First-principles data

compound, space group, case, method, remark, calculated Eg [eV], measured
TbMgNi2Sb2, R3m, -, DFT (r2SCAN), 4f levels left out, 0.00, -
Ni2PtBe2, P4/nmm, no spin, DFT (PBE), -, 0.00, -
GaPaTe, I4/mmm, -, DFT (PBEsol), -, 0.00, -
GeS, Pca21, -, r²SCAN+D4, -, 0.89, "GeS (orthorhombic layered alpha-GeS, Pnma): band gap 1.69 eV (0 K, optical absorption)"
YBi2O4I, P4/mmm, -, HSE06+D3, -, 2.36, -
AcNiGe2, Cmcm, -, DFT (r2SCAN), -, 0.00, -
Li2CaO2, Pnma, -, DD-r²SCANH, -, 7.63, -
ZnAc2O4, Cmce, -, hybrid DFT (HSE06), -, 2.75, -
CaNi4Al2, P42/mnm, -, DFT (r2SCAN), -, 0.00, -
GaAlWO6, P-421m, -, r²SCAN+rVV10, -, 1.83, -
ilmenite-type NaMgCl3, -, -, DD-RSH-CAM, -, 9.10, -
Ni7Cd2B7, Pmmn, -, DFT (r2SCAN), -, 0.00, -
KErBr4, P2/c, -, DFT (r2SCAN), 4f levels left out, 4.87, -
calcite-type ScBO3, R-3c, -, evGW0, -, 8.18, -
PrNb6Sn6, P6/mmm, -, DFT (r2SCAN), 4f levels left out, 0.00, -
SrSbF5, Pbcm, -, DD-r²SCANH with spin-orbit coupling, -, 8.31, -
ZrOS, P213, -, hybrid DFT (HSE06), -, 3.54, -
Mg6TlIn2, P-62m, -, DFT (r2SCAN), -, 0.00, -
Cs3InV2O8, P-3m1, -, hybrid DFT (HSE06), -, 5.06, -
Pr2MgNi2, P4/mbm, -, DFT (r2SCAN), 4f levels left out, 0.00, -
Ra2FeNbO6, R-3m, -, DFT (r2SCAN), -, 2.30, -
ThSF2, Pmmn, -, DFT (r2SCAN), -, 3.04, -
ilmenite KSbO3, -, -, hybrid DFT (HSE06), -, 4.42, -
Bi3ReO8, I213, -, hybrid DFT (HSE06), -, 3.86, -
Pb3O2Se, C2/m, -, DFT (r2SCAN), -, 0.06, -
Mg2SnSe4, I-4, -, r²SCAN+rVV10, -, 1.85, -
Mg2Au3PaO6, P63/mcm, -, hybrid DFT (HSE06), -, 2.96, -
BiCdSe2Br, Pnma, -, HSE06+D3, -, 2.29, -
BaSrO2, P4/mmm, -, DFT (r2SCAN), -, 2.45, -
K2Zn3O4, C2/c, -, hybrid DFT (HSE06), -, 3.18, -
Mn2Co2NiSb2, P-4m2, -, DFT (r2SCAN), -, 0.00, -
Lu2Te3, Fddd, -, hybrid DFT (HSE06), -, 1.11, -